{"formula": "cubic perovskite PbSnO3", "sg": "Pm-3m", "xc": "DFT (PBEsol)", "average volume per atom [Å^3/atom]": 13.5, "expt.": "PbSnO3 (Fd-3m): volume = 15.39 Å³/atom (diffraction)"}
{"formula": "NaLuS2", "sg": "R-3m", "case": "+1.5% uniaxial strain along [1-100]", "xc": "DFT (PBEsol)", "calculated lowest direct bandgap [eV]": 3.046}
{"formula": "Ge3Si", "sg": "#160", "case": "(0001) biaxial strain, ε = -2.25%", "xc": "PBE0@PBE", "calculated bandgap [eV]": 1.34}
{"formula": "Ba4O12TiZr3", "sg": "#123", "xc": "DFT (r2SCAN)", "electron band mass [m_e]": 0.78}
{"formula": "Al4S3Se", "sg": "#6", "xc": "GW (G₀W₀@PBEsol)", "calculated bandgap [eV]": 2.72}
{"formula": "Sn2GeC5", "sg": "P3m1", "xc": "DFT (PBEsol)", "average DOS within approximately ±0.4 eV of the Fermi level [states/eV per atom]": 0.153}
{"formula": "iron selenide", "case": "two-dimensional crystal, uniaxial ε = +2% along the shortest lattice translation", "xc": "DFT (r2SCAN)", "remark": "doubtful", "electron work function [eV]": 4.51}
{"formula": "W3MoTe8", "sg": "P-6m2", "xc": "PBE0@PBE", "calculated bandgap [eV]": 1.79}
{"formula": "La2MnFeO6", "sg": "R-3", "xc": "DFT (r2SCAN)", "remark": "not the ground state", "average DOS within approximately ±0.2 eV of the Fermi level [states/eV per atom]": 0.200, "DOS spin polarization near E_F [%]": -100, "maximum site-projected spin moment [μ_B]": 3.868}
{"formula": "cadmium sulfide", "sg": "#186", "case": "[11-20]–[1-100] shear strain: +3.6%", "xc": "DFT (PBE)", "direction-averaged hole mass m_h (harmonic mean) [m_e]": 0.319, "strain energy [meV per atom]": 1.776, "tangential stress [GPa]": 0.593, "expt.": "unstrained CdS (wurtzite, P63mc): hole mass = 0.8 m_e"}
{"formula": "WMoSTe3", "sg": "P3m1", "case": "+2% uniaxial strain along [11-20], other dimensions held", "xc": "rev-vdW-DF2", "direction-averaged hole mass m_h (harmonic mean) [m_e]": 0.987, "strain energy [meV per atom]": 4.005, "σ (uniaxial, tension positive) [GPa]": 2.792}
{"formula": "rutile vanadium dioxide", "xc": "CHGNet 0.3.0 (machine-learned potential)", "remark": "doubtful: it relaxed to a cell whose proportions differ from the given one's by over 8%", "average volume per atom [Å^3/atom]": 10.3, "expt.": "volume = 9.77 Å³/atom (diffraction)"}
{"formula": "B3GaN2P2", "sg": "#44", "case": "(010) biaxial strain, ε = +1.6%", "xc": "PBE+D3(BJ)", "remark": "without LO-TO splitting", "highest optical phonon frequency at Γ [cm⁻¹]": 1159}
{"formula": "TaNbAsP", "sg": "Pmm2", "case": "-1.5% biaxial strain in the (001) plane", "xc": "MACE-MPA-0 (machine-learned potential)", "average volume per atom [Å^3/atom]": 16.3}
{"formula": "Fe2O6PbZr", "sg": "#146", "xc": "DFT (PBEsol)", "maximum site-projected spin moment [μ_B]": 3.658}
{"formula": "lanthanum iodide", "sg": "#176", "xc": "PET-MAD-S 1.6 (machine-learned potential)", "frequency of the lowest Γ-point optical mode (negative values denote imaginary frequencies) [cm⁻¹]": 50.27}